DFT results

With DFT-HSE06, we obtain for GaB2P3 (#156) ((0001)-plane biaxial strain: +1.6%) a calculated lowest direct band-gap energy E_dir of 1.943 eV, a strain energy per atom of 6.842 meV/atom and a mean in-plane stress σ∥ (positive = tensile) of 4.655 GPa.
With DFT-r2SCAN, we obtain for Cd2ZnSe3 (#156) (uniaxial [0001] strain of -2%) a calculated lowest direct band-gap energy E_dir of 1.175 eV. Measurements on unstrained Cd2ZnSe3 (alloy, P63mc) find a band gap of 1.99 eV (295 K, photoluminescence).
Calculations on Sb4O2S2TeSe (#8) (uniaxial [010] strain of -1%) with DD-RSH-CAM yield a calculated lowest direct band-gap energy E_dir of 1.223 eV.
Calculations on tetragonal PbO with DFT-HSE06 yield a calculated lowest direct band-gap energy E_dir of 3.267 eV. In experiments on PbO (P4/nmm), the smallest direct gap is 2.84 eV (300 K, optical absorption).
Calculations on AlNaI4 (#82) with DD-RSH-CAM yield a calculated lowest direct band-gap energy E_dir of 6.504 eV.
With PBE0, we obtain for chalcopyrite CdGeP2 ((001)-plane biaxial strain: -1%) a calculated lowest direct band-gap energy E_dir of 2.431 eV, a strain energy per atom of 1.500 meV/atom and a mean in-plane stress σ∥ (positive = tensile) of -1.084 GPa. Experiment gives unstrained CdGeP2 (I-42d) a band gap of 1.8 eV.
Calculations on InAl2B2N5 (Imm2) with DSH yield a calculated lowest direct band-gap energy E_dir of 4.127 eV.
Calculations on In5P3As2 (#44) with DFT (LDA) yield a calculated lowest direct band-gap energy E_dir of 0.193 eV. Experimentally, In5P3As2 (alloy, F-43m) has a band gap of 0.93 eV (film, 4 K, photoluminescence).
Calculations on Cs2SiP2 (#72) (using the Cs2GeP2 cell parameters) with DFT-r2SCAN yield a calculated lowest direct band-gap energy E_dir of 2.007 eV.
With DFT-HSE06, we obtain for CdHg3Se2Te2 (#25) (using the Hg3ZnSe2Te2 cell parameters) a calculated lowest direct band-gap energy E_dir of 0.300 eV.
Calculations on AlBiSe3 (#160) with HSE06+D3(BJ) yield a calculated lowest direct band-gap energy E_dir of 1.208 eV and a directionally averaged hole effective mass (harmonic mean) of 0.311 m_0.
With PBEsol0+SOC, we obtain for CdCaO2 (#152) (using the SrCdO2 cell parameters) a calculated lowest direct band-gap energy E_dir of 3.399 eV. In the lab, unstrained Cd0.5Ca0.5O (alloy, Fm-3m) shows an optical gap of 2.83 eV.